Computed values

LDA gives a 2D form of Bi₃AsSeSTe₄ (on the lattice of Bi3SbSeSTe4) a computed smallest direct gap of 0.957 eV.

GGA-PBE predicts that TiO2 [Fd-3m] has a volume of 24.7 Å³ per atom. Measurements on TiO2 (P42/mnm) find a volume of 10.39 Å³/atom (300 K, diffraction).

MACE-MPA-0 (machine-learned potential) gives La$_2$FeAlO$_6$ [Fm$\bar{3}$m] a volume of 11.6 Å³ per atom.

GGA-PBE predicts that H$_2$CdSnO$_4$ [Pm] has a computed smallest direct gap of 1.158 eV.

GGA-PBE predicts that FeCoB$_2$ [P2$_1$/m] (under biaxial strain of -0.8% in the (001) plane) has a net moment of 0.27 μB per atom.

LDA predicts that MgB$_2$ZrO$_6$ [R$\bar{3}$] has a hole mass (harmonic mean over directions) of 1.970 m_e.

HSE gives CaCdZn$_4$O$_6$ [Cm] a computed band gap of 2.38 eV.

r²SCAN predicts that a 2D slab of WMo$_3$SSe$_7$ (in-plane strain: -2%, biaxial) (remark: doubtful) has a mean electron mass of 0.63 electron masses.

GGA-PBE predicts that CsPbClI$_2$ [Pmmm] has a lattice constant a of 4.700 Å, a lattice constant b of 5.659 Å, a lattice constant c of 8.577 Å, a density of 4.581 g/cm³, a mean distance to the nearest neighbour of 3.285 Å and a shortest distance from Pb to its first shell of neighbours of 2.830 Å.

LDA gives Pb$_8$C$_7$Ge [P3m1] (remark: doubtful: it includes the strain energy of another functional's geometry) an energy of formation of 1.39 eV per atom.

CHGNet 0.3.0 (machine-learned potential) gives Bi$_2$O$_2$Se [I4/mmm] (remark: without LO-TO splitting) a top optical phonon of 378 cm⁻¹.

PET-OMAD-S (machine-learned potential) predicts that TiSnS4 [Imma] (-1.5% biaxial strain in the (001) plane) has a volume of 20.7 Å³ per atom.